First-principles data

tetragonal ZnSnO2 (#99)
functional: MS2
average electron effective mass: 0.30 mₑ

monoclinic Fe2WMoO8 (#3), (010)-plane biaxial strain: +1.6%
functional: DFT-PBE
volume: 11 Å3/atom

orthorhombic lanthanum orthoniobate (#65)
functional: HSE06@PBE
calculated VBM–CBM gap: 3.9 eV
measured: LaNbO4 (C2/c): optical gap = 4.35 eV (from a fit that allows for excitons, at an unstated temperature, by diffuse reflectance, on a powder)

hexagonal TiGeC2 (#186), (0001)-plane biaxial strain: +1.6%
functional: DFT-PBEsol
remark: without LO-TO splitting
highest Γ-point phonon frequency: 746 cm-1